Experimentally, AgInTe2 (I-42d) at ambient pressure has a highest zone-centre phonon of 168 cm⁻¹ (far-infrared reflectivity). Within HISS, chalcopyrite silver indium ditelluride (at 2 GPa) (remark: without LO-TO splitting) is found to have a highest phonon wavenumber at q = 0 (without LO–TO splitting) of 184 cm^-1.

Measurements on GaS (P63/mmc) find a thermal conductivity of 10 W/(m K) (single crystal, in the basal plane, 295 K, steady-state heat flow). Within r2SCAN+D3(BJ), GaS (space group R-3m) is found to have an average lattice thermal conductivity at 300 K of 23.06 W/(m K), a κ$_{lat}$ ⊥ c at 300 K of 33.41 W/(m K) and a directionally averaged lattice thermal conductivity at 300 K without isotope scattering of 24.32 W/(m K).

Li$_{4}$Sr$_{3}$Sn$_{2}$N$_{6}$ (space group #12) was studied in LAK (remark: doubtful), where its hole effective mass (harmonic mean over directions) equals 0.800 m₀.

LaAuAl$_{3}$ (space group #107) was studied in PBEsol, where its ρλ product along [001] equals 22.95 10⁻¹⁶ Ω m².

In$_{2}$Te (space group #166) (at 4 GPa) was studied in HSE06, where its calculated band gap equals 0.0 eV.

platinum monosulfide (space group #131) (-0.8% biaxial strain in the (110) plane) was studied in r2SCAN (remark: without LO-TO splitting), where its highest phonon wavenumber at q = 0 (without LO–TO splitting) equals 480 cm^-1.

Sr$_{2}$OI$_{2}$ (space group #72) was studied in LDA, where its calculated smallest valence-to-conduction band gap at the same k-point equals 3.065 eV.

Within SCAN0, SiSn (space group #187) (at 1.5 GPa) (remark: doubtful: the cell may not be fully relaxed) is found to have a calculated smallest valence-to-conduction band gap at the same k-point of 1.553 eV.

Within r2SCAN, YNi$_{4}$Cu (space group #216) is found to have a calculated band gap of 0.0 eV.

In the lab, Ga2O3 (C2/m) shows a volume of 10.44 Å³/atom (273 K, diffraction). Within PBEsol, gallia (space group #148) is found to have a volume per atom of 10 Å^3/atom.

Within PBEsol, SrCaSn$_{3}$O$_{8}$ (space group #8) is found to have a m$_{e}$* of 0.35 m₀.

Within r2SCAN, TaIrSi (space group #216) (-4.5% uniaxial strain along [111]) is found to have a lowest zone-center optical phonon frequency (negative if imaginary) of 201.4 cm^-1.

Pt$_{5}$AlSi (space group #123) was studied in optB88-vdW, where its volume per atom equals 16 Å^3/atom.

Within PET-OMAD-S (machine-learned potential), BaSb (space group #12) is found to have a bulk modulus K of 30 GPa.

PtSeTe (space group #156) was studied in r2SCAN+rVV10, where its volume per atom equals 23 Å^3/atom.

Experiment gives PtTe (R-3m) a = 3.958, c = 19.819 Å (295 K, powder X-ray diffraction). Within r2SCAN+D3(BJ), PtTe (space group #166) is found to have a lattice parameter along the a axis of 3.956 angstrom, a c-axis length of 20.20 angstrom, a ρ$_{calc}$ of 11.74 g cm⁻³, an average nearest-neighbor distance ⟨d$_{NN}$⟩ of 2.598 angstrom, a smallest first-neighbour distance of platinum of 2.598 angstrom and a longest Pt bond length in the first coordination shell of 2.725 angstrom.

Hf$_{3}$Se$_{4}$Te$_{2}$ (space group #12) was studied in optB88-vdW, where its DOS near E$_{F}$ (about ±0.2 eV) equals 0.086 states/eV per atom.

When SnS2 (P-3m1) is measured, the thermal conductivity is 3.45 W/(m K) (nanostructure, 16 nm, in the basal plane, 295 K, microfabricated thermoelectric measurement platform). Within r2SCAN, tin(IV) sulfide (space group #33) is found to have a lowest zone-center optical phonon frequency (negative if imaginary) of 46.03 cm^-1, an average lattice thermal conductivity at 300 K of 1.287 W/(m K) and a directionally averaged lattice thermal conductivity at 300 K without isotope scattering of 1.297 W/(m K).

Ta6GaSb (space group Pm-3) was studied in HSE06, where its DOS near E$_{F}$ (about ±0.2 eV) equals 0.882 states/eV per atom.

Within GW (G0W0 from r2SCAN), In2Al3GaAs4P2 (space group Cm) (at 4 GPa) is found to have a calculated band gap of 1.4 eV.

Within SevenNet-l3i5 (machine-learned potential), antiperovskite Ti$_{3}$AlC (+1.5% uniaxial strain along [110]) is found to have a strain energy of 1.737 meV atom⁻¹ and an axial stress under uniaxial loading (tensile positive) of 2.524 GPa.

Within PBEsol, Al$_{5}$P$_{2}$AsN$_{2}$ (space group #119) (at 3 GPa) is found to have a calculated smallest valence-to-conduction band gap at the same k-point of 1.663 eV.

Within SevenNet-0 (machine-learned potential), BaSr2AlO (space group P4/mmm) is found to have a bulk modulus K of 37 GPa.

Within PET-OMat-S (machine-learned potential), Mg$_{2}$IrAl$_{3}$ (space group #194) is found to have a formation enthalpy of -0.4 eV/atom.

Ca2HfZrSbP3 (space group Pm) was studied in r2SCAN+SOC, where its DOS near E$_{F}$ (about ±0.2 eV) equals 0.141 states/eV per atom.

Within PBEsol, MgPtIn (space group #216) is found to have a bulk modulus K of 92 GPa.

Within TASK, magnesium tin nitride (space group #156) (remark: doubtful) is found to have a hole effective mass (harmonic mean over directions) of 0.474 m₀.

Within PBEsol, RbKZnO$_{2}$ (space group #107) is found to have a mean long-wavelength refractive index of 1.720.

Within HSE06, Zr$_{3}$IrZnNiAl$_{3}$ (space group #174) is found to have a formation enthalpy of -0.8 eV/atom.

Within r2SCAN+rVV10, Fe$_{6}$GaGe (space group #123) is found to have a DOS near E$_{F}$ (about ±0.2 eV) of 0.431 states/eV per atom, a near-E$_{F}$ spin polarization of 13.78 % and a maximum atom-resolved spin moment of 2.643 Bohr magnetons.

LaZnAuAg (space group #160) was studied in PBEsol, where its calculated band gap equals 0.0 eV.

Within PBEsol, Nb$_{4}$Mo (space group #87) (+1% biaxial strain in the (001) plane) is found to have a DOS near E$_{F}$ (about ±0.2 eV) of 1.084 states/eV per atom, a strain energy of 2.536 meV atom⁻¹ and an average in-plane stress (tensile positive) of 2.698 GPa.